First-principles data

TiZr$_2$HfO$_8$ in P-42m, +1% (100) biaxial strain | PET-OMat-S (machine-learned potential) | volume per atom 11.2 Å^3/atom
LaAu2Cd2 in Fmmm | HSE06 | volume per atom 23.7 Å^3/atom
Ti3Ta2NbMo3Al3 in Cmm2 | PBEsol | volume per atom 16.0 Å^3/atom
CuS3SnY in Ama2, orthorhombic | PET-OMat-S (machine-learned potential) | volume per atom 22.1 Å^3/atom
CsI$_2$ in C2/m | LDA | volume per atom 47.4 Å^3/atom
MoS$_2$ (molybdenum(IV) sulfide) in R-3m | rVV10 | volume per atom 18.4 Å^3/atom; vs experimental value: MoS2 (R3m): volume 17.68 Å³/atom (diffraction)
ordered MoGe$_{0.5}$Si$_{1.5}$ in P4/mmm | PET-OMAD-S (machine-learned potential) | volume per atom 13.7 Å^3/atom
MoGaSb in I4mm | MACE-MPA-0 (machine-learned potential) | volume per atom 17.5 Å^3/atom
SnInP in F-43m | MS-B86bl | volume per atom 27.4 Å^3/atom
YMg$_3$ in I4/mmm | optPBE-vdW | volume per atom 24.9 Å^3/atom
Li$_2$CsSeCl in I4mm | vdW-DF2 | volume per atom 27.0 Å^3/atom
AlPbCsCl$_6$ in P312 | PBEsol | volume per atom 33.8 Å^3/atom
SnGe in F-43m, at 1 GPa | r²SCAN | volume per atom 28.3 Å^3/atom
PbSnK4Se2Te2 in #6 | r²SCAN | volume per atom 40.5 Å^3/atom
SrCa3Rh in Pm-3m | BEEF-vdW | volume per atom 37.2 Å^3/atom
IrAlF$_6$ in R-3 | r²SCAN | volume per atom 11.3 Å^3/atom